Computed values

Compound, Symmetry, Case, Theory, Calculated VBM–CBM gap [eV], lab value
defect chalcopyrite cadmium gallium selenide, -, (001) in-plane biaxial strain of -3%, LDA, 1.25, unstrained CdGa2Se4 (I-4): band gap = 2.43 eV
AlInSiGeO7, P1, on the lattice of ScInSiGeO7, B3LYP, 4.13, -